Computed values

1. AlInPSb (No. 160): MACE-MPA-0 (machine-learned potential) mean atomic volume 28 Å^3/atom
2. Rh (P63/mmc), -2% biaxial strain in the (0001) plane: r2SCAN meta-GGA mean atomic volume 13 Å^3/atom [expt.: unstrained Rh (Fm-3m): volume = 13.75 Å³/atom (diffraction)]
3. NbLi<sub>3</sub>S<sub>4</sub> (No. 215): GGA-PBEsol mean atomic volume 27 Å^3/atom
4. Cd<sub>4</sub>Mg<sub>2</sub>S<sub>3</sub>Se<sub>3</sub> (No. 156), at 1.5 GPa: GGA-PBEsol mean atomic volume 25 Å^3/atom
5. Rh<sub>5</sub>Mg (No. 189): HSE06 hybrid DFT mean atomic volume 14 Å^3/atom
6. VSi (No. 198): r2SCAN meta-GGA mean atomic volume 13 Å^3/atom
7. TeSeO4 (Ima2): HSE06 hybrid DFT mean atomic volume 16 Å^3/atom [expt.: TeSeO4 (P1): volume = 15.14 Å³/atom (diffraction)]
8. Al<sub>2</sub>In<sub>3</sub>PAs<sub>4</sub> (No. 160): r2SCAN meta-GGA mean atomic volume 26 Å^3/atom
9. Ti<sub>2</sub>HfScO<sub>4</sub> (No. 10): GGA-PBEsol mean atomic volume 10 Å^3/atom
10. NiMo<sub>2</sub> (No. 140): GGA-PBEsol mean atomic volume 14 Å^3/atom
11. Bi<sub>3</sub>SbSe<sub>2</sub>Te<sub>4</sub> (No. 160), uniaxial [1-100] strain of +0.75%: HSE06+D3(BJ) mean atomic volume 30 Å^3/atom
12. IrLiO<sub>2</sub> (No. 166): r2SCAN meta-GGA mean atomic volume 10 Å^3/atom